Simulation summary

NiPt intermetallic, (110)-oriented slab, around 12 Å thick, {100} surface in the parent cubic setting, substitutional Fe on the outermost Pt sites
functional: DFT-PBEsol
calculated band gap: 0.00 eV

1T-tin diselenide
functional: PET-OMat-S+D3(BJ) (machine-learned potential)
volume: 25.7 Å³/atom
experiment: volume = 25.64 Å³/atom (diffraction)

SnGe (tin germanide) (space group P63mc), (10-10) facet, H-terminated 3.7 Å slab
functional: DFT (LDA)
calculated smallest direct gap: 1.272 eV

Sn2SiGe3 (space group Cmc21)
functional: DFT-PBE
remark: doubtful
elastic Debye temperature: 297.7 K

rock-salt lithium chloride (1 1 0) surface, 12.6 Å thick film
functional: PBE+D3
calculated band gap: 5.21 eV
experiment: bulk LiCl (rock salt, Fm-3m): band gap = 9.4 eV (mostly low-temperature values)

Sb2SeTe2 (space group R3m), two-dimensional crystal, 1-layer
functional: HSE06@PBE
remark: doubtful
electron affinity: 4.34 eV

Sn2SSe (1 0 0) surface (space group Pmn21), 6.2 Å thick film
functional: DFT (LDA)
surface energy: 0.56 J/m2

CdZnSn2O6 (cadmium zinc tin oxide) (space group R3), V_O× (4-fold site), 40-atom supercell, elemental reference states
functional: DFT-PBEsol
formation energy: 3.42 eV

GaSe (space group P-6m2), sheet, 2 layers
functional: HSE06@PBE
ionization energy: 5.85 eV
experiment: GaSe (P-6m2): ionisation energy = 5.4 eV (ultraviolet photoemission in ultrahigh vacuum)

Cd2I3Cl (space group R-3m), two-dimensional crystal, 2 ML
functional: r2SCAN+D3(BJ)
mean distance to the nearest neighbour: 2.871 Å
height between the outermost atoms: 10.43 Å
mean spacing of the layers: 6.886 Å

In2ScAlO4 (indium scandium aluminum oxide) (space group P-3m1), In_Sc×, 32-atom supercell, elemental reference states
functional: SevenNet-l3i5 (machine-learned potential)
formation energy: 5.32 eV

LuNbO4 (space group P2/c), (001) surface, 10.4 Å film
functional: HSE06@PBE
calculated band gap: 5.44 eV

γ-stannous fluoride (0 0 1) surface, 6.2 Å thick film
functional: HSE06@PBE
ionization energy: 6.59 eV

BaSrZrTiO6 (space group F-43m)
functional: DFT-PBEsol
bulk modulus: 173 GPa

Nb2W2S7Se (space group Pm)
functional: LDA+SOC
remark: doubtful: it includes the strain energy of another functional's geometry
formation energy: -1.04 eV/atom

quartz-type germanium dioxide, V_O×, 27-atom supercell, O-rich conditions
functional: DFT-PBEsol
formation energy: 3.14 eV

BiSbSe3 (space group Pnma), (100) surface, 11.6 Å film
functional: DFT-HSE06
ionization energy: 5.75 eV

In2GaSbAs2 (space group P3m1), Cd_Ga, substituted fraction x = 1/4
functional: LAK
remark: doubtful: it includes the strain energy of another functional's geometry
substitution energy: 0.92 eV

Ti3IrSi4 (titanium iridium silicide) (space group Pm)
functional: DFT-r2SCAN
remark: doubtful: it includes the strain energy of another functional's geometry
formation energy: -0.64 eV/atom

WCoAl (space group P3112), (0001) surface, 6.4 Å film
functional: DFT-PBE
work function: 4.56 eV

Cu3BiS3 (space group P212121)
functional: DFT-HSE06
calculated widest gap near the Fermi level: 1.584 eV
calculated gap between filled and empty levels: 1.584 eV
experiment: band gap = 1.2 eV (indirect, approximate, optical absorption)

BaCaNb2O6 (barium calcium niobium oxide) (space group P4mm)
functional: DFT-PBEsol
density of states within about 0.4 eV of the Fermi level: 0.243 states/eV per atom

rock-salt indium nitride (1 1 0) surface (space group Fm-3m), 9.8 Å thick film
functional: optB86b-vdW
density of states within about 0.2 eV of the Fermi level: 0.149 states/eV per atom

SrHfP2 (strontium hafnium phosphide) (space group R-3m), Eu_Sr, substituted fraction x = 1/7
functional: DFT-PBEsol
substitution energy: -0.59 eV